DFT results

r²SCAN run on CaYS2 [P4/mmm] finished: length of lattice vector a = 3.948 Å, unit cell dimension c = 5.591 Å, ρ = 3.680 g/cc, mean nearest-neighbour distance = 2.791 Å
GGA-PBEsol run on YTi3B8 [P6/mmm] finished: transverse elastic wave velocity in the polycrystal = 6.969 km/s, Debye temperature from elastic constants = 1084 K
HSE run on BaLiIn3 [I-4m2], on the lattice of BaZnIn3 finished: N(E) within ~0.2 eV of EF = 0.376 states/eV per atom
PBE0 run on Ga2CS [P-4m2] finished: computed band-gap energy = 1.77 eV
r²SCAN run on wurtzite BP [P63mc] finished: directionally averaged lattice thermal conductivity κL at 300 K = 402.3 W/(m·K), lattice thermal conductivity perpendicular to the c axis at 300 K = 425.4 W/(m·K), κL,c(300 K) = 356.0 W/(m·K), orientation-averaged phonon thermal conductivity at 300 K for isotopically pure material = 436.5 W/(m·K); vs measured: BP (F-43m): thermal conductivity = 540 W/(m K), thermal conductivity = 350 W/(m K) (300 K)
GGA-PBEsol run on AuPd3In2 [Amm2] finished: lowest zone-center optical phonon frequency (negative if imaginary) = 44.06 1/cm, electron-phonon coupling strength λ = 0.244, electron mean free path at 300 K = 15.22 nm
r²SCAN run on Cs2H2FBr3 [Fmm2] finished: electron effective mass = 0.42 m_0
r2SCAN+D3(BJ)-ATM run on KRbTl2O2 [Cm] finished: lowest zone-center optical phonon frequency (negative if imaginary) = 52.21 1/cm, average ε∞ = 4.597, mean long-wavelength refractive index = 2.144